Computed values

Task: estimate the HSEsol result for half-Heusler ZrCoAs.
Answer: computed VBM–CBM gap 1.8 eV

Task: estimate the optB88-vdW result for Ti2TaNbN4 in Pmm2 (fixed Zr2TaNbN4 cell).
Answer: computed VBM–CBM gap 0.0 eV

Q: What does GW (G₀W₀@PBEsol) give for TiGeO4 in Cmmm (fixed HfGeO4 cell)?
A: The computed VBM–CBM gap is 2.3 eV.

Task: estimate the GW (G₀W₀@PBE) result for WMoO6 in Amm2 (+3.6% shear, axes [100] and [010]).
Answer: computed VBM–CBM gap 2.3 eV

Q: What does r2SCAN meta-GGA give for WP in F-43m (at 10 GPa)?
A: The computed VBM–CBM gap is 0.0 eV.
Experimentally, WP (Pnma) at ambient pressure has a band gap of 0 eV (a metal, no gap).

Task: estimate the HSE06@PBE result for Si3As3N in P6_3/m.
Answer: computed VBM–CBM gap 0.8 eV

Task: estimate the PBE+D3(BJ) result for SnSSe in P3m1 (on the lattice of GeSSe).
Answer: computed VBM–CBM gap 0.2 eV
Experiment gives SnSSe (alloy, P-3m1) a band gap of 1.59 eV (nanostructure, diffuse reflectance).

Task: estimate the PBE0 result for niningerite (MgS).
Answer: computed VBM–CBM gap 4.5 eV

Q: What does HSE06@PBE give for Rb2Mg2SbBi in P4mm (-1% uniaxial strain along [001])?
A: The computed VBM–CBM gap is 1.3 eV.

Q: What does HSE06@PBE give for SnZnS2 in R3m ((0001) biaxial strain, ε = +1.2%)?
A: The computed VBM–CBM gap is 1.4 eV.

Task: estimate the GGA-PBEsol result for TiAlO3 in R3c (+2% [1-100] uniaxial strain).
Answer: computed VBM–CBM gap 0.0 eV

Q: What does GGA-PBEsol give for CoNiCu in Imm2 ((100) biaxial strain, ε = +1.5%)?
A: The computed VBM–CBM gap is 0.0 eV.

Task: estimate the GGA-PBEsol result for orthorhombic La2TiO5 ((001) biaxial strain, ε = -2%).
Answer: computed VBM–CBM gap 3.4 eV

Q: What does GGA-PBE give for TiTaRu2 in P4/mmm ((001) biaxial strain, ε = +0.5%)?
A: The computed VBM–CBM gap is 0.0 eV.

Q: What does GGA-PBEsol give for CaRh2O4 in Fd-3m?
A: The computed VBM–CBM gap is 1.1 eV.

Q: What does r2SCAN meta-GGA give for ZrTiO4 in Cmmm (+2% biaxial strain in the (001) plane, other dimensions held)?
A: The computed VBM–CBM gap is 2.4 eV.
When unstrained ZrTiO4 (alloy, Pbcn) is measured, the band gap is 3.65 eV (diffuse reflectance at room temperature).

Task: estimate the DFT-LDA result for MoSeTe in R3m (+4.5% shear strain between [1-100] and [0001]).
Answer: computed VBM–CBM gap 0.5 eV

Q: What does PBE+D3(BJ) give for Ga3AlAs4 in P3m1?
A: The computed VBM–CBM gap is 0.6 eV.
In experiments on Ga0.75Al0.25As (alloy, F-43m), the band gap is 1.81 eV (film, 300 K, direct, reflectivity).

Task: estimate the GGA-PBEsol result for Fe4Pd in Fmmm (fixed Fe4Ni cell).
Answer: computed VBM–CBM gap 0.0 eV

Task: estimate the r2SCAN meta-GGA result for a sheet of HfSSe (+2.4% biaxial strain in its plane).
Answer: computed VBM–CBM gap 1.4 eV

Task: estimate the GW (G₀W₀@PBEsol) result for Sr2PdO3 in Immm ((100) biaxial strain, ε = +1.5%) (remark: doubtful: the step to a band edge, which was taken from another method's bands, may not hold here).
Answer: computed VBM–CBM gap 1.5 eV

Q: What does GGA-PBE give for NbC in F-43m (+1.5% uniaxial strain along [111])?
A: The computed VBM–CBM gap is 0.0 eV.
Experimentally, unstrained NbC (phase not stated) has a band gap of 0 eV (a metal, no gap).

Task: estimate the r2SCAN meta-GGA result for ZrTi2MoN4 in R3m (+2.25% shear, axes [0001] and [1-100]).
Answer: computed VBM–CBM gap 0.0 eV

Q: What does GGA-PBEsol give for a sheet of HfPtS4?
A: The computed VBM–CBM gap is 0.9 eV.

Task: estimate the HSE06@PBE result for Hf3ZrO8 in P1 ((001) biaxial strain, ε = +0.75%).
Answer: computed VBM–CBM gap 6.0 eV

Q: What does HSE06 hybrid DFT give for GaAl2N3 in P3m1 (P3m1 order with 17% unlike pairs)?
A: The computed VBM–CBM gap is 4.5 eV.
When GaAl2N3 (alloy, P63mc) is measured, the band gap is 4.87 eV (film, optical transmittance and reflectance).

Q: What does r²SCAN+rVV10 give for FeI2 in P-3m1 (+1% uniaxial strain along [11-20])?
A: The computed VBM–CBM gap is 0.0 eV.

Q: What does HSE06@PBE give for ZrHfO4 in I41/a?
A: The computed VBM–CBM gap is 6.3 eV.

Task: estimate the GGA-PBEsol result for HfNbV2O8 in P2 (NM calculation).
Answer: computed VBM–CBM gap 0.0 eV

Task: estimate the B3LYP result for SnTiS2Se2 in P3m1 ((0001) biaxial strain, ε = -0.5%) (remark: doubtful: the step to a band edge, which was taken from another method's bands, may not hold here).
Answer: computed VBM–CBM gap 1.2 eV

Task: estimate the GW (G₀W₀@PBE) result for zinc-blende AlAs in F-43m (-2% uniaxial strain along [111]).
Answer: computed VBM–CBM gap 1.9 eV
In experiments on unstrained AlAs (zincblende, F-43m), the band gap is 2.15 eV (298 K).

Q: What does HSE06@PBE give for AlGaAsP in Pmm2 (+2.4% biaxial (010) strain at constant perpendicular cell length)?
A: The computed VBM–CBM gap is 2.1 eV.